Calculated properties

Formula	Space group	Theory	Result	experiment
WNbS2Se2	#156	rev-vdW-DF2	V/N 19.9 Å3/atom	-
strontium titanium oxide SrTiO3	#99	PBEsol	V/N 11.9 Å3/atom	SrTiO3 (Pm-3m): volume 11.91 Å³/atom (diffraction)
Mo4S3Te5	#156	rVV10	heat of formation -0.42 eV per atom	-
HgCdSeTe	R3m	PET-MAD-S 1.6 (machine-learned potential)	elastic constant C44 11.60 GPa; Hill-averaged Poisson ratio 0.367; polycrystalline P-wave velocity 2.963 km s⁻¹; transverse sound velocity vt of the polycrystalline aggregate 1.360 km s⁻¹; Debye temperature from elastic constants 143.3 K	-